First-principles data

r2SCAN run on SrMg2As2 (P-3m1) finished: enthalpy of formation = -1.17 eV per atom
PBE run on ordered ZnS₀.₅Se₀.₅ (P2₁/m) finished: enthalpy of formation = -0.50 eV per atom
r2SCAN run on A15 AlNb₃ (Pm3̄n) finished: enthalpy of formation = -0.23 eV per atom; vs expt.: formation enthalpy -77 kJ/mol, or -0.2 eV/atom (powder, 298 K, Knudsen effusion vapour pressure)
PBEsol run on In₃Sc₄N₇ (R3̄m), R3̄m ordering, 29% unlike pairs finished: enthalpy of formation = -1.31 eV per atom